{"formula": "trigonal Bi2Sn2Se5", "sg": "P-3m1", "xc": "r²SCAN+rVV10", "calculated band gap [eV]": 0.43}
{"formula": "Ti2CoB2", "sg": "Cmmm", "xc": "DFT (r2SCAN)", "volume [Å³/atom]": 10.5}
{"formula": "NaNi2AlO6", "sg": "Cm", "case": "no spin", "xc": "r²SCAN+rVV10", "bulk modulus [GPa]": 95}
{"formula": "orthorhombic TaReB2", "sg": "Amm2", "xc": "DFT (r2SCAN)", "formation energy [eV/atom]": -0.51}
{"formula": "tetragonal Li5Mn2BiP2", "sg": "I4/mmm", "xc": "r²SCAN+rVV10", "density [g/cm³]": 4.09, "energy above competing phases [meV/atom]": 35, "cohesive energy [eV/atom]": 3.13, "states at Fermi level [per eV per atom]": 0.11}
{"formula": "cubic Ba2RuH6", "sg": "Fm-3m", "xc": "a test of r²SCAN's magnetic order (no splitting calculated)", "mean altermagnetic splitting in HSE06 [eV]": 0.000}
{"formula": "cubic Li4FeH6", "sg": "Im-3m", "xc": "DFT (r2SCAN)", "volume [Å³/atom]": 8.6}
{"formula": "cubic MnRh2S4", "sg": "Fd-3m", "xc": "r²SCAN+rVV10", "largest atomic moment [μB]": 3.99, "magnetisation [T]": 0.00, "lead of parallel spins over the best other order [meV per magnetic atom]": -73.9}
{"formula": "cubic CsFeO2", "case": "transition: Néel", "xc": "r²SCAN+U fit to orders, Monte Carlo", "Néel temperature by the fit to orders [K]": 946}
{"formula": "trigonal Cd2MnI6", "sg": "P-31m", "xc": "r²SCAN+rVV10", "formation energy [eV/atom]": -0.74}
{"formula": "hexagonal LiFeScS3", "sg": "P6322", "xc": "r²SCAN+rVV10", "density [g/cm³]": 3.36, "energy above competing phases [meV/atom]": 55, "cohesive energy [eV/atom]": 4.81}
{"formula": "NaAlH4", "sg": "I41/a", "case": "start: r²SCAN", "xc": "G0W0@r²SCAN", "least direct gap by G0W0 from r2SCAN [eV]": 7.63, "excess of the least direct gap over the band gap by G0W0 from r2SCAN [eV]": 0.16}
{"formula": "tetragonal LaPdBi2", "sg": "P4/nmm", "xc": "r²SCAN+rVV10", "formation energy [eV/atom]": -0.82}
{"formula": "rhombohedral ScCrTe6", "sg": "R-3", "xc": "DFT (r2SCAN)", "net magnetic moment [μB/atom]": 0.00}
{"formula": "Cs3BiF6", "sg": "R-3", "xc": "DFT (r2SCAN)", "volume [Å³/atom]": 27.1}
{"formula": "Sr2LuSbO6", "sg": "I4/m", "xc": "DFT (r2SCAN)", "volume [Å³/atom]": 13.7}
{"formula": "orthorhombic Sc2V3F15", "sg": "Pmm2", "xc": "r²SCAN+U", "density [g/cm³]": 2.78, "energy above competing phases [meV/atom]": 20}
{"formula": "rhombohedral BaBiO3", "xc": "DFT (r2SCAN)", "formation energy [eV/atom]": -1.99}
{"formula": "cubic LaLuSe2", "sg": "Fd-3m", "xc": "DFT (r2SCAN)", "shear modulus [GPa]": 35, "Young's modulus [GPa]": 93}
{"formula": "hexagonal SmPd2Al3", "sg": "P6/mmm", "xc": "DFT-PBE", "volume [Å³/atom]": 18.1, "experiment": "volume = 17.76 Å³/atom (diffraction)"}
{"formula": "tetragonal Tl5Te3", "sg": "I4/mcm", "xc": "DFT (r2SCAN)", "net magnetic moment [μB/atom]": 0.00}
{"formula": "Sc3Mg4Ni2", "sg": "I4/mmm", "xc": "DFT-PBE", "density [g/cm³]": 3.24, "energy above competing phases [meV/atom]": -5, "cohesive energy [eV/atom]": 3.34, "states at Fermi level [per eV per atom]": 0.59}
{"formula": "SrCu3Sn4O12", "sg": "Im-3", "xc": "DFT (r2SCAN)", "calculated least direct gap [eV]": 1.68}
{"formula": "monoclinic Si", "sg": "C2/m", "xc": "DFT (r2SCAN)", "calculated band gap [eV]": 0.83, "experiment": "Si (diamond structure, Fd-3m): band gap = 1.12 eV"}